{"formula": "Au1 Ti3", "sg": "P4/mmm, No. 123", "xc": "PET-OMAD-S (machine-learned potential)", "volume [Å³ per atom]": 16.5, "experiment": "Au1 Ti3 (Pm-3m): volume = 17.83 Å³/atom (diffraction)"}
{"formula": "Ba1 Ca1 O6 Ti2", "sg": "P4/mmm, No. 123", "xc": "PBEsol", "volume [Å³ per atom]": 11.9}
{"formula": "Au1 Co1 S2", "sg": "P2/c, No. 13", "xc": "optB88-vdW", "volume [Å³ per atom]": 17.1}
{"formula": "Ag2VCl5Br", "sg": "I4mm", "xc": "PET-OMat-S (machine-learned potential)", "volume [Å³ per atom]": 33.2}
{"formula": "Mn1 Te4 Ti1", "sg": "P-3m1, No. 164", "case": "biaxially strained by +3% in the (0001) plane", "xc": "rev-vdW-DF2", "volume [Å³ per atom]": 26.5}
{"formula": "L10 NiPt", "sg": "P4/mmm", "case": "+1.2% biaxial strain in the (100) plane", "xc": "PBEsol", "volume [Å³ per atom]": 13.0}
{"formula": "alpha-molybdenum monoboride", "case": "-1.5% [001] uniaxial strain", "xc": "HSE06", "volume [Å³ per atom]": 10.1, "experiment": "unstrained MoB (I41/amd): volume = 10.23 Å³/atom (diffraction)"}
{"formula": "K2 S6 Ta1 Zr1", "sg": "Fm-3m, No. 225", "xc": "N12", "volume [Å³ per atom]": 23.2}
{"formula": "Fe1 Ga3 Rh2", "sg": "P4/mmm, No. 123", "xc": "HSE06", "volume [Å³ per atom]": 12.8}
{"formula": "wurtzite aluminum arsenide", "sg": "P63mc, No. 186", "case": "-1% [0001] uniaxial strain", "xc": "rSCAN", "volume [Å³ per atom]": 22.7, "experiment": "unstrained AlAs (F-43m): volume = 22.67 Å³/atom (diffraction)"}
{"formula": "C1 Si3", "sg": "P3m1, No. 156", "xc": "PBEsol", "volume [Å³ per atom]": 14.6}
{"formula": "Ru (ruthenium metal)", "sg": "Pm-3n, No. 223", "xc": "PET-OMat-S (machine-learned potential)", "volume [Å³ per atom]": 14.2, "experiment": "Ru (P63/mmc): volume = 13.55 Å³/atom (diffraction)"}
{"formula": "Mo2 Nb1 W5", "sg": "I4/mmm, No. 139", "xc": "r2SCAN", "volume [Å³ per atom]": 16.0}
{"formula": "As1 Bi1 Li6", "sg": "P-6m2, No. 187", "xc": "BEEF-vdW", "volume [Å³ per atom]": 18.6}
{"formula": "N3 Ti4", "sg": "Cmmm, No. 65", "xc": "r2SCAN", "volume [Å³ per atom]": 10.8}
{"formula": "Ba2 Sn1 Te3", "sg": "C2/c, No. 15", "case": "biaxially strained by -1.5% in the (001) plane", "xc": "HSE06", "volume [Å³ per atom]": 39.8}
{"formula": "FeSi-type PtAl", "case": "+1% [110] uniaxial strain", "xc": "HSEsol", "volume [Å³ per atom]": 14.3}
{"formula": "O11 Sr1 Ta4", "sg": "P6322, No. 182", "case": "P = 16 GPa", "xc": "r2SCAN", "volume [Å³ per atom]": 12.2, "experiment": "O11 Sr1 Ta4 (P6322) at ambient pressure: volume = 13.05 Å³/atom (295 K, diffraction)"}
{"formula": "Co3 Pt2", "sg": "P-3m1, No. 164", "xc": "SevenNet-0 (machine-learned potential)", "volume [Å³ per atom]": 15.0}
{"formula": "U3O8 (triuranium octaoxide)", "sg": "Cmmm, No. 65", "xc": "r2SCAN", "volume [Å³ per atom]": 15.3, "experiment": "U3O8 (C222): volume = 15.08 Å³/atom (diffraction)"}
{"formula": "Mn6 S4 Se1 Te1", "sg": "Cm, No. 8", "case": "+0.5% [001] uniaxial strain", "xc": "r2SCAN", "remark": "not the ground state", "volume [Å³ per atom]": 24.5}
{"formula": "Ba1 Bi1 Ca1 O6 Sn1", "sg": "F-43m, No. 216", "case": "P = 3 GPa", "xc": "MACE-MPA-0 (machine-learned potential)", "volume [Å³ per atom]": 15.1}
{"formula": "L12 titanium trialuminide", "sg": "Pm-3m, No. 221", "case": "biaxially strained by +0.75% in the (001) plane", "xc": "EAM (force field)", "volume [Å³ per atom]": 16.7}
{"formula": "C14H4S12", "sg": "P-1, No. 2", "xc": "rVV10", "volume [Å³ per atom]": 15.2, "experiment": "volume = 15.67 Å³/atom (292 K, diffraction)"}